Calculated properties

Compound; Symmetry; Case; experimental value; Theory; Remark; Mean atomic volume [Å³/atom]
ScAuC2; Amm2, orthorhombic; -; -; HSE06; -; 14
RbO4Cl; I-42m, tetragonal; -; RbO4Cl (Pnma): volume 16.82 Å³/atom (diffraction); MS2; -; 20
Lu6TeS12; R-3; -; -; PBEsol; -; 22
AuMg3Zn2; Amm2, orthorhombic; -; -; PBEsol; -; 17
KNi2Se2; I4/mmm, tetragonal; at a pressure of 4 GPa; KNi2Se2 (I4/mmm) at ambient pressure: volume 20.49 Å³/atom (300 K, diffraction); LDA; -; 17
Pd2Zn3; R-3m, rhombohedral; -; -; PBEsol; -; 14
TiTa2C2; Immm, orthorhombic; -; -; r²SCAN; -; 13
Cs3K2AuSb2; R-3m, rhombohedral; +1.2% (0001) biaxial strain; -; optB88-vdW; -; 43
ScInNb2O8; P2, monoclinic; -; -; PET-OMAD-S (machine-learned potential); -; 12
CsZnTlF4; I4mm, tetragonal; uniaxial strain ε = +3% along [001]; -; optB88-vdW; -; 19
Ti3Pt; Pm-3n, cubic; -2% (111) biaxial strain; unstrained Ti3Pt (Pm-3n): volume 15.91 Å³/atom (diffraction); MS-B86bl; -; 16
WC-type NbN; -; at a pressure of 2.5 GPa; NbN (P-6m2) at ambient pressure: volume 10.44 Å³/atom (diffraction); TM; -; 11
K2TaNbO6; Imm2, orthorhombic; -1% (010) biaxial strain; -; r²SCAN; -; 13
Hg4ZnS4Te; Imm2, orthorhombic; -; -; PET-MAD-S 1.6 (machine-learned potential); -; 26
MoTlOCl4; C2, monoclinic; -1.5% (100) biaxial strain; -; r2SCAN+rVV10; -; 23
Sr2AgSb; R-3m, rhombohedral; -; -; r²SCAN; -; 31
Ga5Al3TeSe7; P3m1; -1.5% biaxial strain in the (0001) plane; -; r2SCAN+D3(BJ); -; 25
LaZn4In; Cmmm, orthorhombic; -; -; HSE06; -; 20
Ti2MoAl2; C2/m, monoclinic; -; -; r2SCAN+SOC; -; 16
columbite-type SnO2; -; +0.8% (001) biaxial strain; unstrained SnO2 (P42/mnm): volume 11.91 Å³/atom (diffraction); CHGNet 0.3.0 (machine-learned potential); -; 12
NbMoPt4; Pmmm, orthorhombic; -; -; r²SCAN; -; 15
VTe2; P-3m1, trigonal; -; VTe2 (C2/m): volume 24.47 Å³/atom (diffraction); BEEF-vdW; doubtful: it relaxed to a cell whose proportions differ from the given one's by over 8%; 27
Mg3ZnS4; P4/mmm, tetragonal; -; -; PBEsol; -; 17
YNiGe; P4/nmm, tetragonal; -; -; PBEsol; -; 18
TiRuCu2; P4/mmm, tetragonal; -; -; HSE06; -; 13
Ti2VAlC2; P63mc; -; -; r²SCAN; -; 12
NiPt3Al; Cm; -; -; r2SCAN+rVV10; -; 14
NaInSe2; P-3m1, trigonal; -; NaInSe2 (R-3m): volume 23.79 Å³/atom (diffraction); mBEEF; -; 24
Ca2SrO3; P-3m1, trigonal; -; -; mBEEF; -; 15
HfNbSi2CGe3; Cm, monoclinic; -; -; r2SCAN+SOC; -; 17
Te; P3121, trigonal; uniaxial strain ε = -1% along [0001]; unstrained Te (P3221): volume 33.77 Å³/atom (diffraction); PBEsol+D3; doubtful: it relaxed to a cell whose proportions differ from the given one's by over 8%; 31
TaSi4C5; P3m1, trigonal; -; -; PET-OMat-S (machine-learned potential); -; 11